First-principles data

Calculations on Na₂Ba₂UO₂S₄ (No. 2) (under biaxial strain of +1.5% in the (001) plane) with DFT-PBEsol yield an average volume per atom of 23.1 Å3/atom. Experimentally, unstrained Na2Ba2UO2S4 (P-1) has a volume of 22.92 Å³/atom (100 K, diffraction).

With LAK, we obtain for TiGeSe₄O₁₂ (No. 2) a calculated Eg (direct) of 3.537 eV.

Calculations on BaBPO₅ (No. 154) with DFT-PBEsol yield a median optical transition energy of 12.36 eV.

Calculations on Rb₂NaMnH₆ (No. 164) with DFT (r2SCAN) yield a magnetic moment per atom of 0.20 Bohr magnetons per atom.

With MACE-MPA-0 (machine-learned potential), we obtain for Y₂ZrP₃ (No. 164) (remark: without LO-TO splitting) a highest Γ-point phonon frequency of 327 cm^-1.

With r2SCAN+rVV10, we obtain for MgTiFe₄ (No. 216) (remark: doubtful) a lowest ω_opt(Γ) (< 0 if imaginary) of 108.6 cm^-1.

Calculations on Pb2LiCuS2F2 (P-4m2) with rSCAN yield a me* of 0.41 m₀.

Calculations on In₃B₃N₄P₂ (No. 38) (P = 15 GPa) with vdW-DF-cx yield an electronic density of states near the Fermi level (within about 0.4 eV) of 0.205 states/eV per atom.

With hybrid DFT (HSE06), we obtain for GeSe (No. 194) (under biaxial strain of -1.2% in the (101̄0) plane) an electronic density of states near the Fermi level (within about 0.2 eV) of 0.039 states/eV per atom, an energy relative to the unstrained structure of 2.331 meV per atom and a mean biaxial stress (tension positive) of -1.406 GPa.

With DFT-PBEsol, we obtain for LaRu4Sb12 (Im-3) an average volume per atom of 23.4 Å3/atom.

With MACE-MPA-0 (machine-learned potential), we obtain for CdZnO₂ (No. 59) an enthalpy of formation of -1.26 eV atom⁻¹.

Calculations on YAu₂SnAl (No. 129) with LAK yield an enthalpy of formation of -0.53 eV atom⁻¹.

Calculations on Pd₅Cu (No. 65) (under biaxial strain of -0.75% in the (001) plane) with MEAM (force field) yield an average volume per atom of 14.0 Å3/atom.

With r2SCAN+D3(BJ), we obtain for C₁₄H₈Se₂ (No. 14) (under biaxial strain of +2% in the (100) plane) a reciprocal of the direction-averaged inverse hole effective mass of 3.058 m₀.

Calculations on WCo₂Al₃ (No. 123) with mBEEF yield an electronic density of states near the Fermi level (within about 0.2 eV) of 0.512 states/eV per atom.

With DFT-PBEsol, we obtain for Nb8Fe (I4/mmm) an average volume per atom of 16.6 Å3/atom.

Calculations on ZnO (F-43m) (+3.38% shear strain between [110] and [001]) with DFT-PBEsol (remark: doubtful) yield a median optical transition energy of 4.790 eV.

With DFT (r2SCAN), we obtain for Ba₃Ge₂Si₂ (No. 71) (+2.25% biaxial strain in (001), no Poisson relaxation) (remark: doubtful) an energy relative to the unstrained structure of 8.518 meV per atom.

Calculations on 6H-SiC (P63mc) with hybrid DFT (HSE06) (remark: doubtful: the result may have an error that comes from the set-up or the analysis) yield a reciprocal of the direction-averaged inverse hole effective mass of 0.586 m₀. Experiment gives SiC (P63mc) a hole mass of 1 m_e (6H, p-type, Hall measurements).

Calculations on LaCuTa₂O₇Cl (No. 123) with DFT (r2SCAN) yield an enthalpy of formation of -2.81 eV atom⁻¹.

Calculations on Sn₃Se₂Te (No. 164) (initial space group P3m1) with RPA@r2SCAN yield an energy per atom referenced to the P3̄m1 structure of -0.18 meV per atom.

With DFT (LDA), we obtain for PuGe₃ (No. 221) (remark: not the ground state) a magnetic moment per atom of 1.17 Bohr magnetons per atom.

Calculations on Ba₄AsBr₅ (No. 71) with DFT (r2SCAN) yield an enthalpy of formation of -2.35 eV atom⁻¹.

With LDA (VWN), we obtain for Ti2TaRu3 (Cmmm) an electronic density of states near the Fermi level (within about 0.2 eV) of 0.698 states/eV per atom.